InSbS4 (Cmmm, orthorhombic) by GGA-PBE -> calculated band gap 0.00 eV
2H-molybdenum ditelluride, uniaxial [1-100] strain of +2.4% by GGA-PBE -> calculated band gap 0.67 eV; vs lab value: unstrained MoTe2 (2H, P63/mmc): band gap = 1.0 eV (indirect, bulk)
orthorhombic perovskite TiLaNO2 (Imma, orthorhombic) by GGA-PBE -> calculated band gap 0.94 eV
Li2SrSiO4 (P3121), +1.12% shear strain between [11-20] and [1-100] by WC -> calculated band gap 4.75 eV
GaAlPAs (Pmc21, orthorhombic) by HSE06@PBE -> calculated band gap 1.80 eV
AlBN2 (P-3m1, trigonal) by HSE06 hybrid DFT -> calculated band gap 3.41 eV
Zn3MgO4 (P3m1, trigonal), +1% biaxial strain parallel to (0001), zero out-of-plane strain by GGA-PBE -> calculated band gap 1.11 eV; vs lab value: Zn3MgO4 (alloy, P63mc): band gap = 3.83 eV (film, optical absorption)
In2ScAlN4 (P3m1), on the lattice of In2GaAlN4 by GW (G₀W₀@PBE) -> calculated band gap 1.63 eV
cubic rubidium hexaiodotellurate by HSE06@PBE -> calculated band gap 1.87 eV; vs lab value: Rb2TeI6 (P4/mnc): optical gap = 1.46 eV (300 K, diffuse reflectance)
MoSSe (P-6m2, hexagonal), at p = 1 GPa by GW (G₀W₀@PBE) -> calculated band gap 0.98 eV; vs lab value: MoSSe (P3m1): optical gap = 1.78 eV (film, 1 layer, 0 K, photoluminescence of the neutral exciton)
Ga4InN5 (I-4m2, tetragonal) by revPBE -> calculated band gap 0.80 eV; vs lab value: Ga4InN5 (alloy, P63mc): band gap = 2.66 eV (film, 45 nm, band-edge photoluminescence peak)
La2CH (R-3m) by GGA-PBEsol -> calculated band gap 0.00 eV
TiZrCa2O6 (P4mm, tetragonal) by HSE06 hybrid DFT -> calculated band gap 4.62 eV
Pb2SSe (Imma, orthorhombic) by GGA-PBE -> calculated band gap 0.37 eV; vs lab value: PbS0.5Se0.5 (alloy, Fm-3m): band gap = 0.33 eV (300 K)
Ge3N4 (I-43d) by SCAN -> calculated band gap 1.87 eV
cubic perovskite calcium tin oxide (Pm-3m, cubic) by r2SCAN meta-GGA -> calculated band gap 2.54 eV; vs lab value: CaSnO3 (Pnma): band gap = 4.4 eV (powder, diffuse reflectance)
Ge5SiN8 (R-3m, rhombohedral) by HSE06@PBE -> calculated band gap 3.40 eV
ZnCaCl4, two-dimensional crystal by HSE06@PBE -> calculated band gap 5.55 eV
GaIn3P4 (Amm2, orthorhombic), biaxial ε_∥ = +0.75%, (001) plane by GGA-PBE -> calculated band gap 0.61 eV; vs lab value: In0.75Ga0.25P (P63mc): band gap = 1.6 eV (nanostructure, 10 K, photoluminescence assigned to band-to-band emission)
InN (indium(III) nitride) by HSE03 -> calculated band gap 0.50 eV; vs lab value: band gap = 0.68 eV (300 K, direct)
HfZr3O8 (R-3m), at 7.5 GPa by rev-vdW-DF2 -> calculated band gap 3.52 eV
CoFe7 (Im-3m, cubic), -3% axial strain along [110] at fixed cross-section by GGA-PBE -> calculated band gap 0.00 eV
Al3PAsSb (P3m1, trigonal) by GGA-PBE -> calculated band gap 0.58 eV
Sc2O2S (scandium oxysulfide) (I4/mmm, tetragonal) by HSE06 hybrid DFT -> calculated band gap 2.64 eV